DFT results

Q: What does r²SCAN+D3(BJ) give for MgSnO2 in Imma (-3.6% uniaxial strain along [010])?
A: The strain energy per atom is 15.31 meV atom⁻¹ and the uniaxial stress (+ tensile, − compressive) is -8.341 GPa.

Q: What does HSE06@PBE give for MgPb2TeO6 in Fm-3m (+0.5% biaxial strain in the (001) plane)?
A: The theoretical E_gap is 3.9 eV.

Q: What does DFT-PBE give for orthorhombic titanium tantalum silicide (TiTaSi4) in No. 22 (at 4 GPa)?
A: The unit-cell edge length a is 4.776 angstrom, the lattice parameter b is 8.245 angstrom, the lattice parameter c is 8.583 angstrom, the D_calc is 6.705 g/cc, the average nearest-neighbour interatomic distance is 2.533 angstrom and the shortest Ti–X distance (X in the first shell) is 2.563 angstrom.

Task: estimate the HSE06@PBE result for trigonal indium aluminum nitride (InAlN2) in No. 156 (at 15 GPa).
Answer: theoretical E_gap 2.3 eV
Experiment gives Al0.5In0.5N (alloy, wurtzite, P63mc) an optical gap of 2.56 eV (film, sputtered on sapphire, degenerate n-type 10^20-10^21 cm-3, Burstein-Moss shifted).

Q: What does DFT-PBE give for cubic titanium(IV) oxide in No. 225?
A: The electron effective mass is 0.75 m_e.
As measured, TiO2 (anatase, I41/amd) has an electron mass of 1 m_e (approximate).

Task: estimate the PET-OMat-S (machine-learned potential) result for hexagonal close-packed iridium.
Answer: lowest zone-center optical phonon frequency (negative if imaginary) 108.8 cm⁻¹

Task: estimate the DFT-PBEsol result for MnS2 in Pnma (-0.8% biaxial strain in the (001) plane).
Answer: density of states within about 0.4 eV of the Fermi energy 0.486 states/eV per atom, maximum spin magnetic moment on a single atom 2.041 Bohr magnetons, strain energy per atom 0.988 meV atom⁻¹ and average in-plane normal stress (+ tensile, − compressive) -1.251 GPa
Experimentally, unstrained MnS2 (Pa-3) has an ordered moment of 5 μB (for Mn, 4.2 K).

Q: What does PET-OMat-S (machine-learned potential) give for chalcopyrite AgGaSe2 in I-42d?
A: The volume per atom is 26 Å³/atom.
When it is measured, the volume is 24.26 Å³/atom (diffraction).

Q: What does DFT-PBE give for hexagonal hafnium manganese oxide (HfMn5O6) in No. 174 (remark: not the ground state; doubtful: it includes the strain energy of another functional's geometry)?
A: The formation energy is -1.6 eV atom⁻¹.

Q: What does DFT-r2SCAN give for tetragonal manganese platinum germanide (MnPtGe) in No. 131?
A: The net magnetic moment μ is 1.5 Bohr magnetons per atom.
Experimentally, MnPtGe (P-62c) has a saturation moment per atom of 1.1 μB (powder, 1.8 K, SQUID magnetometry).

Q: What does MACE-MPA-0 (machine-learned potential) give for cubic BaSiSO6 in No. 216 (remark: without LO-TO splitting)?
A: The highest-frequency Γ mode without LO–TO splitting is 580 cm⁻¹.

Q: What does optB88-vdW give for delafossite AgLuO2 (+1.5% uniaxial strain along [11-20])?
A: The theoretical E_gap is 2.0 eV.

Q: What does PBE+D3(BJ) give for AuScO2 in P4mm?
A: The D_calc is 8.304 g/cc, the average nearest-neighbour interatomic distance is 2.146 angstrom, the unit-cell edge length a is 3.916 angstrom, the lattice parameter c is 3.572 angstrom and the average nearest-neighbor distance at the 4-coordinate Sc site is 2.037 angstrom.

Q: What does DFT-PBEsol give for a sheet of HfSnS2Se2 (+1% uniaxial strain in its plane, at right angles to a shortest lattice vector) (remark: doubtful)?
A: The work function Φ is 5.9 eV.

Q: What does PET-MAD-S 1.6 (machine-learned potential) give for orthorhombic GeTiO4 in No. 65?
A: The bulk modulus B0 is 227 GPa.

Task: estimate the WC result for rutile MgF2 in P42/mnm.
Answer: theoretical E_gap 6.8 eV
Experimentally, it has a band gap of 12.4 eV (reflectance).